DFT results

* ZrO$_{2}$ (space group Pnma): revTPSS computed lowest direct bandgap 4.412 eV; vs experimental value: ZrO2 (monoclinic, P21/c): smallest direct gap 5.3 eV (electron energy loss spectroscopy)
* NbSeSH (space group R3m), uniaxial strain ∥ [11$\bar{2}$0]: -4.5%, transverse dimensions constant: AM05 (remark: doubtful) effective mass of electrons 0.59 m_0
* SrCaZn2Cl8 (space group I-4): PET-OMat-S (machine-learned potential) formation enthalpy -1.96 eV atom⁻¹
* COS (space group R3m), at a pressure of 1 GPa: HSE06+D3 computed lowest direct bandgap 6.201 eV
* TaCu$_{2}$LiSeS$_{3}$ (space group Imm2): r2SCAN formation enthalpy -0.91 eV atom⁻¹
* K$_{4}$Au$_{2}$PBi (space group Amm2), -1% [100] uniaxial strain: HSE06 computed bandgap 1.52 eV
* InRuNbSc (space group P4mm), +1.6% [100] uniaxial strain: LDA density of states within about 0.2 eV of the Fermi energy 0.832 states/eV per atom, Fermi velocity averaged over the Fermi surface 2.320 10⁵ m/s
* Ba3Sc2Bi4 (space group C2/m), -0.75% biaxial strain in the (100) plane: r2SCAN effective mass of electrons 1.58 m_0